First-principles data

Experimentally, Cs2TlBiF6 (Fm-3m) has a = 9.727 Å (diffraction). Within PBE, Cs2TlBiF6 (No. 225) is found to have a density ρ of 5.344 g/cm³, a mean distance to the closest neighbouring atom of 2.571 Å, a unit-cell parameter a of 9.952 Å and a mean distance between the fluorine site and the 2 closest atoms of 2.488 Å.